Calculated properties

crystal & space group & case & theory & calculated band gap [eV] & expt. \\
\hline
tetragonal Au3Cu2Ge (110) surface & #123 & 6.6 Å thick layer & DFT-HSE06 & 0.00 & - \\
hexagonal Ni2Si & #189 & - & DFT-HSE06 & 0.00 & Ni2Si (Pnma): band gap 0 eV (metallic, no gap) \\
tetragonal CaPdAgSi2 (100) surface & #119 & 8.4 Å thick layer & DFT-PBEsol & 0.00 & - \\
orthorhombic EuH2 (010) surface & #62 & 7.3 Å thick layer & mBEEF & 0.38 & bulk EuH2 (Pnma): band gap 1.85 eV (optical absorption) \\